DFT results

DFT (PBE) predicts that CsSnClBr2 (space group P4/mmm, tetragonal) has a theoretical minimum direct band gap of 0.645 eV. Experiment gives CsSnClBr2 (alloy, Pm-3m) a band gap of 2.1 eV (diffuse reflectance).